Simulation summary

crystal & space group & system & measured & theory & result \\
\hline
LiGe$_{2}$ & No. 166 & - & - & GGA-PBEsol & density of states within about 0.2 eV of the Fermi level 0.340 states/eV per atom; mean Fermi velocity 7.532 10⁵ m/s \\
C$_{10}$H$_{4}$N$_{4}$S$_{4}$ & No. 14 & under 6 GPa & C10H4N4S4 (P21/c) at ambient pressure: optical gap 2.61 eV (powder, diffuse reflectance) & DD-RSH-CAM & calculated smallest direct gap 2.640 eV \\
K2AlF6 & P-3m1 & at 15 GPa & - & GGA-PBEsol & volume 11 Å³ per atom \\
ZnIn$_{4}$P$_{4}$Se & No. 160 & (0001) in-plane biaxial strain of +1.6% & - & HSE06 & lattice constant a 4.220 Å; lattice constant c 50.27 Å; density 4.675 g/cm³; mean distance to the nearest neighbour 2.521 Å; shortest distance from Zn to its first shell of neighbours 2.337 Å; longest distance from Zn to its first shell of neighbours 2.580 Å \\